Computed values

## HfTiO4 in P-421m
PBE results
theoretical minimum vertical band gap: 2.374 eV

## Hf3Zr3N4O6 in Cm, no. 8, uniaxial ε_[010] = +3%, ε⊥ = 0
PBE results
theoretical minimum vertical band gap: 2.943 eV

## NaBiS2 in R-3m, no. 166, uniaxial ε_[11-20] = +3%, ε⊥ = 0
PBEsol results
theoretical minimum vertical band gap: 1.484 eV
lab value: NaBiS2 (alloy, Fm-3m): band gap = 1.4 eV (nanostructure, optical absorption)

## PbCdS2O6 in Pm, no. 6
HSE06@PBE results
theoretical minimum vertical band gap: 4.594 eV

## ZrGeO4 in P21/m, at 6 GPa
PBEsol results
theoretical minimum vertical band gap: 3.626 eV

## Y2ZnZrO6 in P2_1/c, no. 14
HSE06@PBE results
theoretical minimum vertical band gap: 5.001 eV

## BaInP in I4_1md, no. 109, at 3 GPa
r2SCAN results
remark: doubtful: the gap is so narrow that the bands may be crossed or inverted
theoretical minimum vertical band gap: 0.442 eV

## CdO in F-43m, no. 216
PBE0 results
theoretical minimum vertical band gap: 1.635 eV
lab value: CdO (Fm-3m): smallest direct gap = 2.3 eV (approximate)

## ordered Sc0.5Al0.5N in I4_1/amd, no. 141, +1.6% isotropic strain within the (001) plane
PBEsol results
theoretical minimum vertical band gap: 0.926 eV

## wurtzite CdTe
GW (G0W0@PBE) results
theoretical minimum vertical band gap: 1.199 eV
lab value: CdTe (P63mc): band gap = 1.47 eV (film, UV-Vis absorption)

## ordered Si0.625Ge0.375 in P-43m, no. 215, -2.4% isotropic strain within the (111) plane
PBE results
theoretical minimum vertical band gap: 0.291 eV

## ordered MoS0.25Se1.75 in P3m1, no. 156, -1% isotropic strain within the (0001) plane
HSE06@PBE results
theoretical minimum vertical band gap: 1.479 eV

## wurtzite BP in P6_3mc, no. 186
PBE results
theoretical minimum vertical band gap: 2.738 eV
lab value: BP (F-43m): smallest direct gap = 4.25 eV (film, photo- and electroreflectance)

## SiO2 in Pna21, +3% uniaxial strain along [001]
HSE06@PBE results
theoretical minimum vertical band gap: 7.303 eV
lab value: unstrained SiO2 (P42/mnm): optical gap = 8.75 eV (single crystal, 290 K, optical absorption threshold)

## ordered In0.8Al0.2Sb in R3m, no. 160
r2SCAN results
theoretical minimum vertical band gap: 0.315 eV

## Ga2B2N3P in Pmm2, no. 25, at 2 GPa
HSE06@PBE results
theoretical minimum vertical band gap: 2.856 eV

## Na2GeO3 in Cmc2_1, no. 36, -1.5% isotropic strain within the (001) plane
HSE06@PBE results
theoretical minimum vertical band gap: 5.212 eV

## ordered W0.5Mo0.5O3 in P4/n, no. 85
HSE06@PBE results
theoretical minimum vertical band gap: 2.506 eV

## As2S3, two-dimensional crystal, +2% in-plane uniaxial strain perpendicular to the shortest lattice vector
HSE06@PBE results
theoretical minimum vertical band gap: 3.028 eV

## zinc-blende InP in F-43m
LAK results
theoretical minimum vertical band gap: 1.345 eV
lab value: band gap = 1.35 eV (300 K)

## Sr3ZrHfTiO9 in Amm2, no. 38
PBEsol results
theoretical minimum vertical band gap: 2.949 eV

## LiInCl4 in R-3m, no. 166
HSE06@PBE results
theoretical minimum vertical band gap: 3.755 eV

## TiO2-II in Pbcn, -1% uniaxial strain along [001]
LDA results
theoretical minimum vertical band gap: 2.716 eV
lab value: unstrained TiO2 (anatase, I41/amd): smallest direct gap = 3.98 eV (experiment quoted from earlier work)

## Cs2LaYZn2Te6 in C2/m
HSE06 results
theoretical minimum vertical band gap: 2.288 eV

## rock-salt PbTe in Fm-3m
PBE results
theoretical minimum vertical band gap: 0.832 eV
lab value: smallest direct gap = 0.32 eV (rocksalt, 300 K, direct)

## h-BN, -1.5% isotropic strain within the (0001) plane
non-SCC DFTB+LJ (tight binding) results
theoretical minimum vertical band gap: 3.434 eV
lab value: BN (hexagonal (layered), P63/mmc): smallest direct gap = 6.42 eV (film, 300 K, photocurrent excitation spectroscopy)

## chalcopyrite CuAlTe2
PW91 results
theoretical minimum vertical band gap: 1.096 eV
lab value: band gap = 2.06 eV

## In6PAs5 in Cm, no. 8, -3% isotropic strain within the (100) plane
r2SCAN results
theoretical minimum vertical band gap: 0.246 eV

## ilmenite-type MgSnO3 in R-3, no. 148, uniaxially strained by +1.5% along [0001]
HSE06 results
theoretical minimum vertical band gap: 4.573 eV

## B1 LiCl
PBE0@PBE results
theoretical minimum vertical band gap: 8.663 eV
lab value: band gap = 9.4 eV (rock salt, mostly low-temperature values)

## CaCuF3 in P2/m, no. 10
GW (G0W0@LDA) results
theoretical minimum vertical band gap: 5.484 eV

## Sr2OSe in R-3m, on the lattice of Sr2OTe
PBE+D3(BJ) results
theoretical minimum vertical band gap: 1.767 eV